{"compound": "SnPb3STe3", "space_group": "P4/mmm", "method": "SevenNet-l3i5 (machine-learned potential)", "lowest zone-center optical phonon frequency (negative if imaginary) [cm⁻¹]": -82.29}
{"compound": "InSc2YN4", "space_group": "R3m", "system": "-3.6% (0001) biaxial strain", "method": "DFT (LDA)", "orientationally averaged effective hole mass (harmonic average) [m_0]": 0.401}
{"compound": "zirconium silicate", "space_group": "P-3m1", "lab value": "ZrSiO4 (amorphous): band gap = 6.0 eV", "method": "RPBE", "calculated energy gap [eV]": 4.01}
{"compound": "WSi2", "space_group": "Fm-3m", "lab value": "WSi2 (I4/mmm): volume = 13.48 Å³/atom (diffraction)", "method": "DFT (PBEsol)", "mean atomic volume [Å^3/atom]": 16.6}
{"compound": "Pt8Ge3Si5", "space_group": "Pm", "method": "PET-OMAD-S (machine-learned potential)", "Hill shear modulus [GPa]": 58.89, "aggregate Young's modulus Y (VRH) [GPa]": 158.9, "Poisson's ratio (Voigt–Reuss–Hill average)": 0.349, "longitudinal sound velocity v_l (polycrystalline) [km s⁻¹]": 4.428, "aggregate shear-wave velocity V_S [km s⁻¹]": 2.131, "Debye temperature from elastic constants [K]": 286.9}
{"compound": "In3Pd4Au", "space_group": "P-6m2", "system": "with the lattice vectors of AuAg4In3", "method": "DFT (r2SCAN)", "remark": "doubtful", "near-Fermi-level density of states (DOS, window half-width ≈ 0.2 eV) [states/eV per atom]": 0.631}
{"compound": "AlFeLa2O6", "space_group": "R-3", "system": "+3% biaxial strain parallel to (0001), zero out-of-plane strain", "method": "vdW-DF-cx", "net magnetization [μB per atom]": 0.50}
{"compound": "ZnCoTe2", "space_group": "P-4m2", "method": "MACE-MPA-0 (machine-learned potential)", "Hill shear modulus [GPa]": 20.25, "aggregate Young's modulus Y (VRH) [GPa]": 52.33, "ω_max(Γ) of the simulation cell [cm⁻¹]": 216.6, "Poisson's ratio (Voigt–Reuss–Hill average)": 0.292, "longitudinal sound velocity v_l (polycrystalline) [km s⁻¹]": 3.439, "aggregate shear-wave velocity V_S [km s⁻¹]": 1.864}
{"compound": "rutile HfO2", "space_group": "P42/mnm", "lab value": "HfO2 (monoclinic, P21/c): smallest direct gap = 5.61 eV (powder, 300 K, diffuse reflectance)", "method": "DFT (LDA)", "calculated E_g^dir [eV]": 3.783}
{"compound": "NbBiLi2O6", "space_group": "R-3", "method": "DFT (PBEsol)", "lowest zone-center optical phonon frequency (negative if imaginary) [cm⁻¹]": 123.6}
{"compound": "copper indium diselenide", "space_group": "C2/m", "system": "with the lattice vectors of CuInS2", "method": "DFT (PBEsol)", "near-Fermi-level density of states (DOS, window half-width ≈ 0.2 eV) [states/eV per atom]": 0.369, "mean carrier speed at the Fermi energy [10⁵ m/s]": 5.456}
{"compound": "cubic gallium nitride", "lab value": "static permittivity = 9.3 (zincblende)", "method": "DFT (PBE)", "ε_s": 11.0}
{"compound": "SnPb3O", "space_group": "Pm-3m", "method": "DFT (PBEsol)", "lowest zone-center optical phonon frequency (negative if imaginary) [cm⁻¹]": 31.65}
{"compound": "Na6S5O", "space_group": "P31m", "system": "+2.4% (0001) biaxial strain", "method": "RPBE", "electron effective mass m* [m_0]": 0.36}
{"compound": "AgAuBr2", "space_group": "R3m", "method": "PET-MAD-S 1.6 (machine-learned potential)", "mean atomic volume [Å^3/atom]": 29.9}
{"compound": "GaAl2InSe6", "system": "freestanding sheet, +3.6% in-plane biaxial strain", "method": "PBE+D3(BJ)", "remark": "doubtful", "EA [eV]": 5.45}
{"compound": "NbSbBr", "space_group": "P3m1", "system": "+1% biaxial strain parallel to (0001), zero out-of-plane strain", "method": "PBE+D3(BJ)", "near-Fermi-level density of states (DOS, window half-width ≈ 0.2 eV) [states/eV per atom]": 0.758, "mean carrier speed at the Fermi energy [10⁵ m/s]": 3.290, "E(ε) − E(0) [meV per atom]": 2.503, "mean in-plane stress σ_∥ (positive = tensile) [GPa]": 1.659}
{"compound": "CoN", "space_group": "F-43m", "system": "-3.6% uniaxial strain along [111]", "method": "DFT (PBE)", "mean atomic volume [Å^3/atom]": 9.5}
{"compound": "lutetium niobate", "space_group": "P-4m2", "system": "pressurized to 8 GPa", "method": "PW91", "remark": "doubtful", "electron effective mass m* [m_0]": 0.57}
{"compound": "dicobalt boride", "space_group": "I4/mcm", "system": "+3% (001) biaxial strain", "lab value": "unstrained Co2B (I4/mcm): saturation moment per atom = 0.507 μB (printed per 3d atom)", "method": "LDA (VWN)", "net magnetization [μB per atom]": 0.52}
{"compound": "Ge9SnSi2", "space_group": "Cm", "system": "uniaxially strained by +1.5% along [010]", "method": "PET-OMat-S (machine-learned potential)", "E(ε) − E(0) [meV per atom]": 1.630, "uniaxial tensile stress (negative in compression) [GPa]": 1.461}
{"compound": "GeSnC2", "space_group": "R3m", "method": "r2SCAN+rVV10", "mean atomic volume [Å^3/atom]": 13.8}
{"compound": "ScSb3Se3Te3", "space_group": "R3m", "method": "PET-OMat-S (machine-learned potential)", "remark": "doubtful: it includes the strain energy of another functional's geometry", "formation energy per atom [eV atom⁻¹]": -0.43}
{"compound": "PdNi2", "space_group": "I4/mmm", "system": "spins ferromagnetic", "method": "DFT (PBEsol)", "net magnetization [μB per atom]": 0.56}